| Compound | Symmetry | System | Method | Volume per atom [Å³ per atom] | observed |
|---|---|---|---|---|---|
| FeRu3Ir4 | Cmmm | no spin | PBE | 13.8 | - |
| RbAu(CN)2 | R-3m | - | r²SCAN | 26.6 | RbAu(CN)2 (C2/c): volume 22.07 Å³/atom (diffraction) |
| V2Mo2O11 | C2/m | - | r²SCAN+rVV10 | 13.2 | - |
| KB2H7 | C2 | - | r²SCAN | 11.4 | - |
| Li2EuGeS4 | I-42m | - | r²SCAN+rVV10 | 20.2 | - |
| magnesium aluminum hydride | Cmmm | - | r²SCAN | 9.4 | - |
| La(OH)3·H2O | Cm | - | r²SCAN+rVV10 | 9.6 | - |
| ScTiN2 | R-3m | - | PBE | 10.4 | - |